Computed values

Q: What does r²SCAN+rVV10 give for TiTe [P63/mmc]?
A: The computed band gap is 0.00 eV.

Task: estimate the DFT (r2SCAN) result for zinc arsenate [P2₁/c].
Answer: volume per atom 13.2 Å³/atom
Experiment gives it a volume of 13.25 Å³/atom (diffraction).

Task: estimate the DFT (r2SCAN) result for CuNiO2 [R-3m].
Answer: ρ 6.21 g/cm3, energy relative to competing phases 31 meV per atom, E_coh 4.50 eV/atom and N(EF) 0.45 per eV per atom

Q: What does the study of doping limits (r²SCAN+rVV10, against HSE06's band edges) give for B3AsP2 [Cmc21]?
A: The E_CBM − E_pin for n-type doping is -0.20 eV and the EF − EV at the p-type doping limit is -1.21 eV.

Q: What does DFT (LDA) give for AsGa₂Ge₉Ta₆ [C2]?
A: The volume per atom is 15.4 Å³/atom.

Q: What does r²SCAN+rVV10 give for F₁₀MoTe [P2₁]?
A: The net magnetization is 0.00 μB per atom.

Q: What does r²SCAN+rVV10 give for the (211) facet of cesium uranate [Pnma] (remark: perhaps lowered by a distortion)?
A: The surface energy σ is 0.35 J/m².

Q: What does r²SCAN+rVV10 give for the (331) facet of ordered Sn₀.₁₂₅Ge₀.₈₇₅ [P4̄3m]?
A: The surface energy σ is 1.24 J/m².

Q: What does DFT (r2SCAN) give for the (111) facet of intermetallic Zr₂Co₂Ga₃Al₇ [Cmm2] (no spin)?
A: The surface energy σ is 1.45 J/m².

Task: estimate the DFT (r2SCAN) result for the (100) facet of titanium cobalt silicide Ti₈Co₁₅Si₈ [F4̄3m].
Answer: surface energy σ 2.67 J/m²

Task: estimate the hybrid DFT (HSE06) result for Cd₈GdHg₂₂LiS₃₂ [P1].
Answer: computed band gap 1.09 eV

Task: estimate the DFT (r2SCAN) result for SSc₂Si [Cmcm].
Answer: ρ 3.48 g/cm3, energy relative to competing phases 0 meV per atom, E_coh 5.42 eV/atom and N(EF) 0.44 per eV per atom

Task: estimate the r²SCAN+rVV10 result for AsBa₂InTe₂ [Pnma].
Answer: volume per atom 35.6 Å³/atom

Q: What does r²SCAN+U give for dolomite CaMg(CO3)2 [R-3]?
A: The computed band gap is 5.87 eV.

Task: estimate the DFT (r2SCAN) result for cesium tungstate [Pnma].
Answer: volume per atom 23.5 Å³/atom

Q: What does hybrid DFT (HSE06) give for Y2Bi12InIrO24 [R-3]?
A: The computed band gap is 2.08 eV.